Ti3Ni (space group Imm2) was studied in BEEF-vdW, where its average DOS within approximately ±0.4 eV of the Fermi level equals 1.214 states/eV per atom.
Within HSE06 hybrid DFT, the (110) surface of BaPdCuGa2 (space group P4/nmm) (8.7 Å film) (remark: doubtful: it includes the strain energy of another functional's geometry) is found to have a surface formation energy of 0.80 J/m2.
Within GGA-PBEsol, a neutral Al-on-Au antisite (next to 2 Al and 10 Au) in Au5Al (space group P-62m) (36-atom cell, Au-rich) (remark: doubtful) is found to have an energy of formation of 0.01 eV.
beta-ditantalum nitride was studied in HSEsol, where its average DOS within approximately ±0.4 eV of the Fermi level equals 0.274 states/eV per atom.
Within PBEsol+DMFT, Heusler ZrCo2Al is found to have a largest long-lived d-shell local moment in the paramagnetic state of 0.387 μ_B, a max. instantaneous d moment of 1.432 μ_B and a quasiparticle mass enhancement factor m*/m_b of 1.726.
Within PBEsol+DMFT, orthorhombic AgCu2GaS4 (space group #42) is found to have a largest long-lived d-shell local moment in the paramagnetic state of 0.024 μ_B, a max. instantaneous d moment of 0.456 μ_B and a quasiparticle mass enhancement factor m*/m_b of 1.013.
Within r²SCAN+rVV10, the neutral Ge vacancy (site 3 of 4) in monoclinic Pt4Ni4Ge5Si3 (space group #8) (32 atoms per supercell, pure elements as reference) (remark: doubtful: it includes the strain energy of another functional's geometry) is found to have an energy of formation of 1.23 eV.
PtTe2 (space group P63mc) was studied in r²SCAN+D3(BJ), where its average volume per atom equals 26.2 Å³ per atom. Experimentally, PtTe2 (P-3m1) has a volume of 24.43 Å³/atom (diffraction).
Within HSE06 hybrid DFT, trigonal Rb2KAt3 (space group #164) is found to have a lattice parameter a of 5.319 angstrom, a cell parameter along the c axis of 13.05 angstrom, a crystal density of 4.363 g/cm3, an average nearest-neighbour interatomic distance of 3.745 angstrom and a minimum nearest-neighbour distance of 3.692 angstrom.
Within r2SCAN meta-GGA, orthorhombic MgLa2 (space group #69) is found to have an average volume per atom of 33.3 Å³ per atom.
Within GGA-PBEsol, a trigonal PtNi2Cu3(11-20) slab (space group #156) (7.8 Å thin film) is found to have a surface formation energy of 2.16 J/m2.
Within r²SCAN+D3(BJ)-ATM+SOC, monoclinic SnZnS2 (space group #8) is found to have a ΔE_f of -0.61 eV per atom.
Within r2SCAN meta-GGA, the (11-20) surface of MgLaNi2Ga2 (space group P-3m1) (6.3 Å film) is found to have an average DOS within approximately ±0.2 eV of the Fermi level of 0.775 states/eV per atom.
A Ga substitutional on Si in monoclinic barium thiosilicate (Ba2SiS4) (space group #11) (1 in every 4 substituted) was studied in HSE06 hybrid DFT (remark: doubtful: a hybrid seldom loses a moment, so this one has probably kept a false state from its start), where its calculated maximum bandgap in the neighbourhood of the Fermi energy equals 3.578 eV, its calculated occupied-unoccupied gap equals 0.000 eV, its total spin moment m_s of the cell equals 0.000 μ_B and its largest local magnetic moment (spin contribution) equals 0.000 μ_B.
LiNbCoAl (space group F-43m) was studied in v2-sregTM, where its calculated maximum bandgap in the neighbourhood of the Fermi energy equals 0.587 eV and its calculated occupied-unoccupied gap equals 0.587 eV.
Neutral interstitial Ca in tetragonal Ca6As3O2 (space group #139) (33 atoms per supercell, pure elements as reference) was studied in HSE06 hybrid DFT (remark: doubtful: it includes the strain energy of another functional's geometry), where its energy of formation equals -1.95 eV.
A Sn substitutional on Se (site 4 of 4) in hexagonal niobium diselenide (NbSe2) (space group #187) (1 in every 24 substituted) was studied in HSE06+D3(BJ), where its substitution energy equals 1.26 eV.
Fe2Pt (space group I41/amd) was studied in GGA-PBEsol, where its average volume per atom equals 12.8 Å³ per atom.
trigonal Ti6CN (space group #163) was studied in r²SCAN+rVV10, where its average DOS within approximately ±0.4 eV of the Fermi level equals 0.831 states/eV per atom.
a tetragonal Ti2Ga5(1 0 0) slab (space group #127) (18.1 Å thin film) was studied in r²SCAN+SOC (remark: doubtful: it includes the strain energy of another functional's geometry), where its surface formation energy equals 1.65 J/m2.
Within r2SCAN meta-GGA, a triclinic BaI4(1 0 0) slab (space group #2) (17.2 Å thin film) is found to have a surface formation energy of 0.15 J/m2.
Neutral antisite Au on the In sublattice in hexagonal InAu2Sb (space group #187) (simulation box of 32 atoms) was studied in WC, where its average DOS within approximately ±0.4 eV of the Fermi level equals 0.320 states/eV per atom.
Within TM, S substituting for Se (site 5 of 5) in ZrPt3Se5Te3 (space group P3m1) (1 in 15) (remark: doubtful: it includes the strain energy of another functional's geometry) is found to have a substitution energy of -0.32 eV.
Within LAK, tetragonal HfZrIr2Sb2 (space group #111) (remark: doubtful: it includes the strain energy of another functional's geometry) is found to have a ΔE_f of -0.81 eV per atom.